Compound, Space group, Case, Functional, Remark, Result, experimental value
Mg3Pd, "P63/mmc, no. 194", -, the RPA on formation and cohesion (on r2SCAN's orbitals), -, cohesive energy in the random-phase approximation 2.32 eV atom⁻¹; E_f (RPA) -0.40 eV atom⁻¹, -
Ba4Bi2O9, P-1, -, derived from DFT (r2SCAN), -, r2SCAN mean-field band gap underlying one-shot GW 1.36 eV, -
La3PN5, "P-1, no. 2", -, r2SCAN+rVV10, -, bulk modulus B0 117 GPa, -
KTl2ScF6, "Fm-3m, no. 225", (111)-oriented surface, r2SCAN meta-GGA, perhaps lowered by a distortion, γ_surf 0.23 J m-2, -
La2TiN3, "Cmcm, no. 63", -, r2SCAN meta-GGA, -, formation energy from the elements -1.51 eV atom⁻¹, -
LiAsTeO6, "P-31c, no. 163", (0001)-oriented surface, r2SCAN meta-GGA, -, ionization potential (IP) 7.89 eV, -
BaSr2(PO4)2, "R-3m, no. 166", -, r2SCAN meta-GGA, -, bulk modulus B0 91 GPa, -
CaCo2Ge2, "I4/mmm, no. 139", -, the RPA on formation and cohesion (on r2SCAN's orbitals), from ferromagnetic hcp Co, E_f (RPA) -0.358 eV atom⁻¹, -
AgIn2Te3I, "Cm, no. 8", -, r2SCAN+rVV10, -, magnetic moment per atom 0.00 μB per atom, -
Fe6Ga2Al, "C2/m, no. 12", -, r2SCAN+DMFT at 600 K with a fixed double counting, -, "DMFT magnetic-ion character of the band-edge states (lesser of the two edge values, 0 if there is no gap or a broad band defines it) 0.00 %", -
Ni4AlGe3, R3, "(10-11) surface, no spin", r2SCAN meta-GGA, -, γ_surf 0.89 J m-2, -
CaPd3P2, "C2/m, no. 12", -, r2SCAN meta-GGA, -, V/N 16.6 Å³ per atom, -
Fe5Ni7, "P4/mmm, no. 123", -, r2SCAN meta-GGA, -, bulk modulus B0 201 GPa, -
RuP3, P-1, -, GW (G0W0 from HSE06), -, calculated band gap 1.71 eV, -
Ca2BiMnO6, "P21/c, no. 14", (011)-oriented surface, r2SCAN meta-GGA, -, workfunction 3.79 eV, -
Ba2SrY2Cu2PtO10, "C2/m, no. 12", -, r2SCAN meta-GGA, -, calculated band gap 1.50 eV, -
Sr3As4, "Fdd2, no. 43", (010)-oriented surface, r2SCAN meta-GGA, -, ionization potential (IP) 3.50 eV, -
YSb3S6, "P21/m, no. 11", (10-1)-oriented surface, r2SCAN meta-GGA, -, γ_surf 0.12 J m-2, -
C4H4N2, Pnnm, (110) surface, r2SCAN+rVV10, -, γ_surf 0.13 J m-2, -
MgB4, "Pnma, no. 62", -, "diffusion Monte Carlo on cohesion (with LDA's fixed nodes, against r2SCAN+rVV10)", -, ΔE_coh (DMC − DFT) -0.31 eV atom⁻¹, -
LiGeCl3, "R3c, no. 161", -, HSE06 hybrid DFT, -, calculated band gap 4.84 eV, -
Fe3Rh, "P4/mmm, no. 123", (102)-oriented surface, r2SCAN meta-GGA, -, workfunction 4.69 eV, -
fluorite-type AuGa2, -, -, r2SCAN meta-GGA, -, V/N 18.9 Å³ per atom, volume = 18.57 Å³/atom (diffraction)
CsCu2I3, "Cmcm, no. 63", -, HSE06 hybrid DFT, -, calculated band gap 3.24 eV, -
β-MgMoO4, -, -, r2SCAN meta-GGA, -, bulk modulus B0 94 GPa, -
LiCdCl3, "P21/m, no. 11", -, r2SCAN meta-GGA, -, bulk modulus B0 17 GPa, -
Mn2Ti3O8, C2/m, -, HSE06 hybrid DFT, -, magnetic moment per atom 0.00 μB per atom, -
Mg3Rh3Ge, "R-3m, no. 166", -, r2SCAN meta-GGA, the crystal is unstable, reaction energy for release of solid Mg 0.02 eV per Mg atom, -
Nd5Ru2O12, C2/m, -, r2SCAN meta-GGA, 4f moments left out, magnetic moment per atom 0.00 μB per atom, -
glauberite (Na2Ca(SO4)2), -, -, HSE06 hybrid DFT, -, calculated smallest direct gap 7.75 eV, -
Mg3BN3, P63/mmc, -, derived from diffusion Monte Carlo on cohesion (with LDA's fixed nodes) and from the RPA on formation and cohesion (on r2SCAN's orbitals), -, RPA underbinding in the cohesive energy 0.19 eV atom⁻¹, -
Sr3Ni2H9, "P-3m1, no. 164", (0001)-oriented surface, r2SCAN meta-GGA, -, workfunction 1.49 eV, -